{"formula": "Al3FeMn2", "sg": "P4/mmm, no. 123", "case": "under +2.25% shear between [001] and [110]", "xc": "r2SCAN", "remark": "without LO-TO splitting", "top zone-centre optical mode [cm^-1]": 355}
{"formula": "Co2MoNb2Ta", "sg": "Fmm2, no. 42", "xc": "SevenNet-l3i5 (machine-learned potential)", "remark": "without LO-TO splitting", "top zone-centre optical mode [cm^-1]": 270}
{"formula": "Na2HgBr2I2", "sg": "P1", "case": "on the lattice of Ag2HgBr2I2", "xc": "HSE06", "remark": "without LO-TO splitting", "top zone-centre optical mode [cm^-1]": 170}
{"formula": "TlCs2Cl3", "sg": "Immm, no. 71", "case": "(001)-plane biaxial strain: +1.5%, cell clamped out of plane", "xc": "r2SCAN", "remark": "without LO-TO splitting", "top zone-centre optical mode [cm^-1]": 124}
{"formula": "ordered CdSe0.5S0.25Te0.25", "sg": "Pm, no. 6", "xc": "LDA", "remark": "without LO-TO splitting", "top zone-centre optical mode [cm^-1]": 267}
{"formula": "Cr2Tl", "sg": "I4/mmm", "xc": "GAM", "remark": "without LO-TO splitting", "top zone-centre optical mode [cm^-1]": 326}
{"formula": "Mg2BiSbO6", "sg": "R-3", "xc": "SevenNet-0 (machine-learned potential)", "remark": "without LO-TO splitting", "top zone-centre optical mode [cm^-1]": 619}
{"formula": "GeSi5C5Sn", "sg": "P3m1, no. 156", "case": "(0001) biaxial strain, ε = +0.8%", "xc": "PET-MAD-S 1.6 (machine-learned potential)", "remark": "without LO-TO splitting", "top zone-centre optical mode [cm^-1]": 907}
{"formula": "Zn2Au3Sr", "sg": "P6/mmm, no. 191", "xc": "PBEsol", "remark": "without LO-TO splitting", "top zone-centre optical mode [cm^-1]": 206}
{"formula": "Hf3MgC4", "sg": "Pm-3m, no. 221", "xc": "PBEsol", "remark": "without LO-TO splitting", "top zone-centre optical mode [cm^-1]": 564}
{"formula": "MgZn7SSe7", "sg": "P3m1", "xc": "r2SCAN", "remark": "without LO-TO splitting", "top zone-centre optical mode [cm^-1]": 340}
{"formula": "NiV4", "sg": "C2/m, no. 12", "case": "(001)-plane biaxial strain: +3%, cell clamped out of plane", "xc": "r2SCAN", "remark": "without LO-TO splitting", "top zone-centre optical mode [cm^-1]": 274}
{"formula": "Ag3Pt4", "sg": "I4/mmm, no. 139", "xc": "PBEsol", "remark": "without LO-TO splitting", "top zone-centre optical mode [cm^-1]": 186}
{"formula": "PdMo", "sg": "Pmma, no. 51", "xc": "r2SCAN", "remark": "without LO-TO splitting", "top zone-centre optical mode [cm^-1]": 217}
{"formula": "ordered In0.5Al0.5P0.75As0.25", "sg": "R3m, no. 160", "xc": "LDA", "remark": "without LO-TO splitting", "top zone-centre optical mode [cm^-1]": 441}
{"formula": "ZrTeS4", "sg": "P2/m", "xc": "HSE06+D3(BJ)", "remark": "without LO-TO splitting", "top zone-centre optical mode [cm^-1]": 332}
{"formula": "NiAs-type BaO", "sg": "P63/mmc", "case": "-2% biaxial strain in the (10-10) plane", "xc": "AM05", "remark": "without LO-TO splitting", "top zone-centre optical mode [cm^-1]": 438, "observed": "unstrained BaO (Fm-3m): highest zone-centre phonon = 146 cm⁻¹ (infrared TO mode)"}
{"formula": "ordered ZnS0.8Se0.2", "sg": "Imm2, no. 44", "xc": "PET-OMat-S (machine-learned potential)", "remark": "without LO-TO splitting", "top zone-centre optical mode [cm^-1]": 320}
{"formula": "cubic Laves phase Cr2Ti", "case": "(001) biaxial strain, ε = -3%", "xc": "r2SCAN", "remark": "without LO-TO splitting", "top zone-centre optical mode [cm^-1]": 433}
{"formula": "GeTiO4", "sg": "Cc, no. 9", "case": "(100) biaxial strain, ε = -1%", "xc": "HSE06", "remark": "without LO-TO splitting", "top zone-centre optical mode [cm^-1]": 1044}
{"formula": "ordered ScZn0.75Cd0.25Sn", "sg": "Imm2, no. 44", "xc": "PBEsol", "remark": "without LO-TO splitting", "top zone-centre optical mode [cm^-1]": 225}
{"formula": "Cu2Au3Zr3", "sg": "P-62m, no. 189", "xc": "r2SCAN", "remark": "without LO-TO splitting", "top zone-centre optical mode [cm^-1]": 218}
{"formula": "BiSCl", "sg": "P3m1", "case": "on the lattice of BiSBr", "xc": "LDA", "remark": "without LO-TO splitting", "top zone-centre optical mode [cm^-1]": 263}
{"formula": "GaPt2Hf", "sg": "P63/mmc, no. 194", "case": "(11-20)-plane biaxial strain: +1.5%, cell clamped out of plane", "xc": "PBEsol", "remark": "without LO-TO splitting", "top zone-centre optical mode [cm^-1]": 217}